CHCl3 (Pnma): theory against experiment

### Volume
| source | value | notes |
|---|---|---|
| r2SCAN+D4 | 20.13 Å³/atom | calculated |
| r2SCAN+rVV10 | 19.36 Å³/atom | calculated |
| expt. | 20.42 Å³/atom | 120 K, diffraction |